PBE0 run on ZrV2O7 [Pa-3], H substituting for O (next to 1 V), 1 in 28 finished: calculated widest gap near the Fermi level = 2.831 eV, calculated gap between filled and empty levels = 2.831 eV, net spin moment of the cell = 1 μB, largest spin moment on one atom = 0.924 μB; vs expt.: undoped ZrV2O7 (Pa-3): optical gap = 2.05 eV (ceramic, 298 K, UV-vis absorption)
HSE06 run on epsilon-FeSi [P213] finished: calculated widest gap near the Fermi level = 1.486 eV, calculated gap between filled and empty levels = 1.486 eV; vs expt.: band gap = 0.07 eV (cubic B20, single crystal, 10 K, infrared reflectivity with Kramers-Kronig analysis)
DD-PBE0 run on LiBa2GaS4 [P21/m], O_S (site 1 of 3), 1 in 16 finished: calculated widest gap near the Fermi level = 3.696 eV, calculated gap between filled and empty levels = 3.696 eV; vs expt.: undoped LiBa2GaS4 (P21/m): band gap = 3.54 eV (diffuse reflectance)
DD-RSH-CAM run on Tl2Se3 [P-1], S_Se (site 2 of 2), 1 in 18 finished: calculated widest gap near the Fermi level = 0.921 eV, calculated gap between filled and empty levels = 0.921 eV
HSE06 run on SrPdBi2O6 [R3], Sb_Bi (site 2 of 2), 1 in 8 (remark: doubtful: the cells may differ in a second way, such as a distortion that only some of them made, so their differences needn't come from the stated change) finished: calculated widest gap near the Fermi level = 1.845 eV, calculated gap between filled and empty levels = 1.845 eV
LC-ωPBE run on Hg2SeTe [R3m] finished: calculated widest gap near the Fermi level = 3.608 eV, calculated gap between filled and empty levels = 3.608 eV
HISS+SOC run on CdHg2S3 [Cm], neutral Hg-on-S antisite (next to 1 Cd and 3 Hg), 30-atom cell finished: calculated widest gap near the Fermi level = 1.726 eV
HSE06 run on GaBiTe2 [R-3m] finished: calculated widest gap near the Fermi level = 0.399 eV, calculated gap between filled and empty levels = 0.399 eV
HISS run on Ca2MnBr6, free-standing 2D crystal finished: calculated widest gap near the Fermi level = 5.613 eV, calculated gap between filled and empty levels = 5.613 eV, largest spin moment on one atom = 4.714 μB
sX-LDA run on Sc3Ga3Al2N8 [P-4], Ga_Sc⁰ (site 2 of 2), 32-atom cell finished: calculated widest gap near the Fermi level = 3.783 eV, calculated gap between filled and empty levels = 3.783 eV
r2SCAN+rVV10 run on keatite (SiO2), Se_Si (site 1 of 2), 1 in 12 finished: calculated widest gap near the Fermi level = 4.692 eV, calculated gap between filled and empty levels = 4.692 eV; vs expt.: undoped SiO2 (phase not stated): band gap = 9.0 eV (300 K)
HSE06 run on In3Ga2AlN6 [R3], O substituting for N (site 1 of 4), 16.7% O finished: calculated widest gap near the Fermi level = 1.304 eV, calculated gap between filled and empty levels = 0.000 eV
HSE06 run on Föppl-structure LiO finished: calculated widest gap near the Fermi level = 4.439 eV, calculated gap between filled and empty levels = 4.439 eV; vs expt.: optical gap = 3.0 eV (powder, 295 K, UV/Vis diffuse reflectance)
PBE0 run on ilmenite-type CaSnO3, Ga_Sn, 25% Ga finished: calculated widest gap near the Fermi level = 4.552 eV, net spin moment of the cell = 1 μB, largest spin moment on one atom = 0.189 μB; vs expt.: undoped CaSnO3 (R-3): band gap = 4.4 eV (powder, optical absorption)
r²SCAN run on Sn2GeSi5 [Cmm2] finished: calculated widest gap near the Fermi level = 0.395 eV, calculated gap between filled and empty levels = 0.395 eV
DSH run on CaV2O5 [P21/m] finished: calculated widest gap near the Fermi level = 5.251 eV, calculated gap between filled and empty levels = 5.251 eV, largest spin moment on one atom = 0.814 μB